Simulation summary

formula & symmetry & case & functional & remark & result & lab value \\
\hline
CuFeS2 & I-42d & - & hybrid DFT (HSE06) & - & E_f -0.58 eV atom⁻¹ & formation enthalpy -190.4 kJ/mol (tetragonal, 298 K) \\
ZnSc₂S₄ & Fd-3m & structure from r2SCAN relaxation & QSGW with the vertex & - & calculated Eg (direct) 2.27 eV & band gap 2.07 eV (powder, diffuse reflectance) \\
KSbSe₂ & P-1 & - & PBE0 & - & E_f -0.78 eV atom⁻¹ & - \\
CsCl-type caesium iodide & Pm-3m & - & vdW-DF3-opt2 & - & elastic stiffness constant C33 26.5 GPa; elastic stiffness constant C44 9.0 GPa; elastic stiffness constant C66 9.0 GPa & C44 6.2 GPa (cesium chloride, single crystal) \\
rock-salt PbSe & Fm-3m & on the r2SCAN+rVV10 structure & G₀W₀@r2SCAN & - & calculated bandgap energy 0.89 eV & band gap 0.28 eV (cubic, 298 K) \\
Ni2P & P-62m & - & RPBE & - & magnetic moment per atom 0.00 Bohr magnetons per atom & - \\
MnSiO3 & P21/c & - & DFT-PBE & in its own antiferromagnetic order & magnetic moment per atom 0.00 Bohr magnetons per atom & - \\
hexagonal lithium iodate & - & - & DFT (r2SCAN) & - & calculated Eg (direct) 4.38 eV & - \\
chalcopyrite CdSnAs2 & I-42d & - & B3LYP & - & E_f -0.20 eV atom⁻¹ & formation enthalpy -60.7 kJ/mol \\
In (indium metal) & I4/mmm & - & optB86b-vdW & - & average volume per atom 26.5 A^3/atom & volume 26.14 Å³/atom (diffraction) \\
L12 PdAu₃ & - & - & SCAN & - & unit-cell parameter a 4.038 Å & - \\
Li₂In₂GeSe₆ & Cc & based on the r²SCAN-rVV10 crystal structure & QSGW & - & calculated Eg (direct) 3.16 eV & band gap 2.3 eV (powder) \\
TmPO₄ (thulium(III) phosphate) & I4₁/amd & - & DFT (LDA) & - & elastic stiffness constant C33 416 GPa; elastic stiffness constant C44 87.8 GPa; elastic stiffness constant C66 23.1 GPa & C44 67 GPa (zircon, earlier measurement), C66 16 GPa (zircon, earlier measurement) \\
BiCuOSe (bismuth copper selenium oxide) & P4/nmm & - & DFT-PBEsol & - & elastic stiffness constant C33 102 GPa; elastic stiffness constant C44 33.9 GPa; elastic stiffness constant C66 45.5 GPa & - \\
antifluorite diberyllium carbide & - & - & vdW-DF-cx & - & calculated bandgap energy 1.15 eV & - \\
Cs₂PdSe₈ & I4₁/acd & - & revPBE & - & unit-cell parameter a 15.884 Å; c 14.247 Å & - \\
chalcopyrite cadmium tin diphosphide & - & - & hybrid DFT (HSE06) & - & electronic part of the relative permittivity (εel) 9.76 & electronic permittivity 10 (chalcopyrite) \\
Ba₃MgSb₂O₉ & P6₃/mmc & - & r2SCAN+D4 & - & E_f -2.58 eV atom⁻¹ & - \\
SrHI₃O₉ & P2₁/c & - & revPBE+D3 & - & average volume per atom 15.1 A^3/atom & - \\
L12 Fe₃Pt & Pm-3m & - & hybrid DFT (HSE06) & - & spin moment at the Fe site 3.35 μB; spin moment at the Pt site 0.28 μB & ordered moment 2.7 μB (ordered fcc, for Fe), ordered moment 0.5 μB (Cu3Au type, for Pt, 4.2 K, atomically ordered) \\
KY(TeO₃)₂ & Pnma & - & DFT-PBE & - & unit-cell parameter a 13.822 Å; b lattice parameter 6.059 Å; c 8.956 Å & a = 13.563, b = 5.991, c = 8.56 Å (298 K, diffraction, on the paper's own axes) \\
Rb₂AgVS₄ & Fddd & based on the r²SCAN-rVV10 crystal structure & G₀W₀@r2SCAN & - & calculated bandgap energy 2.77 eV & - \\
CdI2-type germanium(II) iodide & P-3m1 & - & DFT-PBEsol & - & unit-cell parameter a 4.199 Å; c 6.908 Å & a = 4.249 Å (CdI2 type) \\
spinel Er₂CdS₄ & - & - & vdW-DF2 & - & average volume per atom 26.7 A^3/atom & volume 24.42 Å³/atom (diffraction) \\